Calculations on MgAu3 (Pmmn) with PET-OMat-S (machine-learned potential) yield a formation energy of -0.42 eV/atom. Calculations on CoRuNiAl (P4/nmm) (1 + 1 superlattice) with r²SCAN yield a magnetic moment of 0.57 μB/atom. Calculations on Lu6Al2CO (P4/mmm) (superlattice period 1 + 1) with vdW-DF-C09 (remark: doubtful: it includes the strain energy of another functional's geometry) yield a formation energy of -0.99 eV/atom. With vdW-DF3-opt2, we obtain for PtZn3 (I4/mmm) a volume of 14.0 Å³/atom. Calculations on molybdenum monophosphide (MoP) (Pnma) with HSE yield a calculated band gap of 0.00 eV. Experimentally, MoP (P-6m2) has a band gap of 0 eV (a metal, no gap). With LDA, we obtain for MnCo3Ga2 (Cmmm) a magnetic moment of 0.70 μB/atom. Calculations on Sc3InSe3S3 (R3) (superlattice period 1 + 1) with r²SCAN yield a volume of 23.1 Å³/atom. Calculations on Ti3Sn (Pm-3n) with r²SCAN+rVV10 yield a density of states within about 0.4 eV of the Fermi level of 1.420 states/eV per atom. Calculations on HfFeIrGa (F-43m) with r²SCAN yield a formation energy of -0.58 eV/atom. Calculations on A15 Mo3Sn (Pm-3n) with HSE yield a density of states within about 0.4 eV of the Fermi level of 0.459 states/eV per atom. Calculations on RhLiZnGa (P-1) (superlattice period 2 + 2) with r²SCAN yield a formation energy of -0.46 eV/atom. With r²SCAN, we obtain for Ir2Sn2SeS (Pc) (superlattice period 2 + 2) a volume of 19.6 Å³/atom. Calculations on a 2D sheet of Te2Se (180°-twisted bilayer, Te-on-Se stacking) with LDA yield a binding energy of the two layers of 0.140 J/m². Calculations on CsRbAgCuTe2 (P-6m2) (2 + 2 superlattice) with PET-MAD-S 1.6 (machine-learned potential) yield a shear modulus (Hill average) of 16.06 GPa, a Young's modulus (Hill average) of 40.21 GPa, an elastic constant C11 of 64.43 GPa, an elastic constant C12 of 27.36 GPa, an elastic constant C13 of 10.93 GPa and an elastic constant C33 of 34.28 GPa. Calculations on BaMgPH (P3m1) with LDA (remark: doubtful: it includes the strain energy of another functional's geometry) yield a formation energy of -0.96 eV/atom. Calculations on PbSn2S2Te (Cmc21) with HSE yield a calculated band gap of 1.68 eV.